Compound & Symmetry & Case & Theory & Volume [Å³ per atom] & expt. \\
\hline
monoclinic ordered In₀.₅Al₁.₅NAs & Cm, #8 & at p = 3 GPa & r²SCAN & 17 & - \\
La4Ru4AlGa & C2 & +1.2% biaxial strain in the (100) plane & r²SCAN & 22 & - \\
V3AuN & Pm-3m & - & PBEsol & 12 & - \\
tetragonal Ti₄C₅ & I4/m, #87 & - & PBEsol & 11 & - \\
NbVCl6 & Fm-3m & - & r²SCAN & 29 & - \\
orthorhombic CaZnO₂ & Pmmn, #59 & - & optB88-vdW & 12 & - \\
cubic LiScPdNi & F4̄3m, #216 & - & LDA & 14 & - \\
Zr7Mo & P4/mmm & - & HSE06 & 22 & - \\
Co2PdPtNi5 & P1 & - & r²SCAN & 12 & - \\
Na2ZnSiSe4 & I-4 & at 2 GPa & PBEsol & 23 & - \\
monoclinic Ta₃SnGe₅ & C2, #5 & - & MACE-MPA-0 (machine-learned potential) & 17 & - \\
CuSnO2 & C2/m & -3% biaxial strain in the (010) plane & r2SCAN+D3(BJ) & 16 & - \\
triclinic C₁₂H₁₄Cl₂N₂O₈ & P1̄, #2 & - & rVV10 & 10 & volume = 10.17 Å³/atom (120 K, diffraction) \\
alpha-nitrogen (N) & - & at p = 0.5 GPa & LDA & 15 & - \\
rhombohedral Ba₂TlNbO₆ & R3̄, #148 & - & HSE06 & 15 & - \\
triclinic CuV₂O₆ (copper metavanadate) & P1̄, #2 & uniaxial strain ε = +1% along [001] & PBEsol & 13 & - \\
rhombohedral Ga₂Al₃NP₄ & R3m, #160 & - & SevenNet-l3i5 (machine-learned potential) & 18 & - \\
cubic Mn₄C & Pm3̄m, #221 & - & SevenNet-l3i5 (machine-learned potential) & 11 & - \\
orthorhombic Rb₃AuGe₄ & Pmmn, #59 & - & r²SCAN & 33 & volume = 32.68 Å³/atom (diffraction) \\
tetragonal W₃Ru₂Ni & P4/mmm, #123 & - & PET-OMat-S (machine-learned potential) & 14 & - \\
Fe7Co2 & P-3m1 & +0.5% biaxial strain in the (0001) plane & PBEsol & 11 & - \\
monoclinic LaRuMnSi₂ & C2, #5 & - & r²SCAN & 18 & - \\
Ag3HfF7 & Cm & -2.4% uniaxial strain along [100] & r²SCAN & 14 & - \\
trigonal PbSn₂S₃ & P3̄m1, #164 & - & PBEsol & 24 & - \\